formula & space group & system & measured & functional & remark & compression modulus [GPa] \\
\hline
Mg₆Ni₂Ag intermetallic & P-3m1 & - & - & r2SCAN & - & 64 \\
Mg₃ZnSTe₃ & R3m & - & - & r2SCAN & - & 45 \\
HfFe4Pd & F-43m & - & - & PBEsol & - & 185 \\
TaPd & P4/mmm & - & - & PBEsol & - & 230 \\
Ta₇Co intermetallic & Im-3m & - & - & vdW-DF-C09 & - & 216 \\
C₁₂H₄F₄Cl₂O₂ & P-1 & - & - & r2SCAN+D3(BJ) & - & 11 \\
Ti₅NbCo₆ intermetallic & Immm & - & - & PBEsol & - & 200 \\
C₆H₄F₄Br₂As₂ & P-1 & - & - & rVV10 & - & 11 \\
B19 MoIr & Pmma & - & - & PBEsol & - & 340 \\
AgInTe₂ (silver indium telluride) & Amm2 & - & AgInTe2 (I-42d): bulk modulus 34.01 GPa (powder) & MACE-MPA-0 (machine-learned potential) & - & 33 \\
CrCo₃ intermetallic & Pmmn & - & - & PBEsol & doubtful & 264 \\
Ag₇Cu intermetallic & P4/mmm & - & - & EAM (force field) & - & 111 \\
Zr₃AlC (zirconium aluminum carbide) & Pm-3m & - & - & PET-OMat-S (machine-learned potential) & - & 132 \\
Hf₂TaCo₉ intermetallic & R-3m & - & - & PET-OMat-S (machine-learned potential) & - & 179 \\
CoNi₃Cu₄ intermetallic & P4mm & - & - & MACE-MPA-0 (machine-learned potential) & - & 160 \\
Ru₄PtGa₅ intermetallic & P4/mmm & - & - & PBEsol & - & 221 \\
Nb2Rh & Fmmm & - & - & HSE06 & - & 215 \\
Nb2GaAl3 & R-3m & - & - & PET-MAD-S 1.6 (machine-learned potential) & - & 143 \\
ScTiHfN & P-3m1 & - & - & PBEsol & - & 127 \\
Ba₄SbAsBr₂ & I-4m2 & at the lattice parameters of Sr₄SbAsBr₂ & - & PBEsol & - & 50 \\
Fe₅Pt₃ intermetallic & I4/mmm & - & - & MACE-MPA-0 (machine-learned potential) & - & 204 \\
Ba₂PdS (barium palladium sulfide) & Imma & - & - & PET-OMat-S (machine-learned potential) & - & 33 \\
RbClF₆ & R-3m & - & - & SevenNet-0 (machine-learned potential) & doubtful: it relaxed to a cell whose proportions differ from the given one's by over 8% & 9 \\
half-Heusler NbIrGe & - & - & - & PET-OMat-S (machine-learned potential) & - & 190 \\
AuAlGeSe₄ & I-4 & at the lattice parameters of AuAlSiSe₄ & - & MACE-MPA-0 (machine-learned potential) & - & 41 \\
Sc₂Ru₃Co intermetallic & R-3m & - & - & PBEsol & - & 197 \\
Sc₃HfAg₄ intermetallic & P4/mmm & - & - & r2SCAN & - & 95 \\
MnRh₅Ag₂ intermetallic & I4/mmm & - & - & MACE-MPA-0 (machine-learned potential) & not the ground state & 160 \\
Co₃Ni₅Ge₄ (cobalt nickel germanide) & P3m1 & - & - & SevenNet-l3i5 (machine-learned potential) & - & 180 \\
Rh₅Ag₃ intermetallic & Pmm2 & - & - & MACE-MPA-0 (machine-learned potential) & - & 145 \\
Cu₂CdSnS₃Se & Cc & - & - & PET-OMAD-S (machine-learned potential) & - & 62 \\
Al₃BiTe₂ (aluminum bismuth telluride) & I4/mmm & - & - & MACE-MPA-0 (machine-learned potential) & - & 44 \\